First-principles data

AlSnO₃ in P-31m, Al-site Zn (Zn(Al)), 1 in 6 | r2SCAN | cell parameter a: 5.001 Å | cell length c: 6.468 Å | average nearest-neighbor distance at the 6-coordinate dopant site: 2.009 Å | relative change in mean atomic volume: 1.463 %
Hf₃Pd₄Si₄ in Immm, Si-site Ge (Ge(Si)) (next to 6 Hf, 2 Pd and 1 Si), 5% Ge | PBEsol | average DOS within approximately ±0.4 eV of the Fermi level: 0.331 states/eV per atom
MgCd2ZnTeS3 in Cm | HSE03 | computed energy band gap: 1.8 eV
Pt5Cu6Zn in Immm, neutral Cu-on-Pt antisite (site 2 of 3), 36-atom cell | SOGGA (remark: doubtful: the average over energy may be far from the value at the Fermi level itself, and can even change the other way) | average DOS within approximately ±0.4 eV of the Fermi level: 0.606 states/eV per atom
corundum-type In₂O₃ in R-3c | LDA (remark: doubtful: it includes the strain energy of another functional's geometry) | heat of formation: -1.9 eV/atom [measured: formation enthalpy = -925.92 kJ/mol, or -1.9193 eV/atom (α, 298 K)]
MnFe5Co2 in I4/mmm, neutral Mn vacancy, 32-atom cell | r2SCAN | average DOS within approximately ±0.4 eV of the Fermi level: 0.546 states/eV per atom | spin polarization near the Fermi level: -47.09 % | total magnetic moment per cell: 78.89 Bohr magnetons | largest local spin magnetic moment μ_spin: 3.397 Bohr magnetons
(110) CdPo surface in F-43m, 14.2 Å film | TASK | computed direct gap Eg,dir: 1.297 eV
monoclinic LaTaO₄ in P2₁/c, O-site C (C(O)) (site 3 of 4), 6.25% C | r2SCAN | total magnetic moment per cell: 2 Bohr magnetons | largest local spin magnetic moment μ_spin: 1.075 Bohr magnetons
Ta₄CoP in P4/mcc, P-site As (As(P)), 1 in 4 | PBEsol | average DOS within approximately ±0.4 eV of the Fermi level: 0.714 states/eV per atom
(001) Te surface in Pm-3m, 9.5 Å film | optB88-vdW (remark: doubtful: it includes the strain energy of another functional's geometry) | surface energy per unit area: 0.3 J m⁻²
Zr₆RhBi₂ in P-62m, Bi-site Pb (Pb(Bi)), 1 in 6 | PBEsol | average DOS within approximately ±0.4 eV of the Fermi level: 0.903 states/eV per atom
CaNiCN in P4/nmm, (100) surface, 5.1 Å film | PBEsol | vacuum work function: 3.1 eV
Ba2HfS2Se2 in I4/mmm | PBEsol (remark: doubtful) | direction-averaged hole mass mh (harmonic mean): 0.537 m_0
ordered AgAl₀.₂₅Ga₀.₇₅S₂ in C2 | PBEsol+D3 (remark: doubtful: it includes the strain energy of another functional's geometry) | heat of formation: -0.7 eV/atom
Sc₂PTe₂ in R-3m, sheet, 1 layer | HSE06+D3(BJ) | average DOS within approximately ±0.2 eV of the Fermi level: 0.373 states/eV per atom
(11-20) Ti₃NiS₆ surface in R-3, 8.6 Å film | PBEsol | average DOS within approximately ±0.2 eV of the Fermi level: 0.396 states/eV per atom
Ba₂Au₄Sn₃Sb in C222, Ba-site K (K(Ba)), 1 in 6 | r2SCAN | average DOS within approximately ±0.4 eV of the Fermi level: 0.436 states/eV per atom
Y₂PtSi₃ in P6/mmm, Pt-site Ni (Ni(Pt)), 1 in 4 | r2SCAN | cell parameter a: 8.058 Å | cell length c: 4.106 Å | average nearest-neighbor distance at the 3-coordinate dopant site: 2.245 Å | relative change in mean atomic volume: -1.270 %
(11-20) CsLiTiF₆ surface in P312, 10.6 Å film | PBEsol | surface energy per unit area: 0.5 J m⁻²
InGaAsSb in Cm, (010) surface, 10.8 Å film | sX-LDA | IP: 5.2 eV
LaRh2SbAs in P4/nmm | PET-OMat-S (machine-learned potential) (remark: without LO-TO splitting) | maximum zone-center phonon frequency (no LO-TO splitting): 252 cm^-1
Tl2MnSnCl6 in R-3 | HSE06 (remark: not the ground state) | net magnetization: 0.5 μB per atom
Ba₂Ca₃Ag₂ in C2/m | r2SCAN | average volume per atom: 39 Å3/atom
(11-20) MgHfAs₂ surface in R-3m, 11.4 Å film | HSE06 (remark: doubtful: it includes the strain energy of another functional's geometry) | surface energy per unit area: 1.1 J m⁻²
Y₃WHf₃N₈ in R-3m | PBEsol | heat of formation: -1.7 eV/atom
Ti₃Al in I4/mmm | LDA | average DOS within approximately ±0.4 eV of the Fermi level: 1.116 states/eV per atom
(11-20) InGaTe surface in P3m1, 4.2 Å film | LDA | electron affinity: 4.0 eV
TlCuSe in P4/nmm, neutral F at an interstitial site (Fᵢ), 24-atom cell | HSE06 | computed widest gap in the density of states around EF: 0.701 eV | computed ε(lowest unoccupied) − ε(highest occupied): 0.000 eV [measured: TlCuSe (P4/nmm): band gap = 0.56 eV (polycrystal, doped, Arrhenius fit of Hall carrier density)]
Mg₄IrCu₂, (0001) film, about 14 Å thick (on the ordered crystal's own axes), with Cd for the outermost Mg | vdW-DF-cx | average DOS within approximately ±0.2 eV of the Fermi level: 0.542 states/eV per atom
(010) K₂PbSeTe surface in P2₁/m, 6.8 Å film | PET-MAD-S 1.6 (machine-learned potential) | surface energy per unit area: 0.3 J m⁻²
monazite-type CaSeO₄ | r2SCAN+D3(BJ) | heat of formation: -1.9 eV/atom [measured: CaSeO4 (phase not stated): formation enthalpy = -1112.1 kJ/mol (powder, 298 K, solution calorimetry)]
Ge₁₁Si in R3, neutral Si vacancy (V(Si)), 48-atom cell | PBEsol | computed ε(lowest unoccupied) − ε(highest occupied): 0.000 eV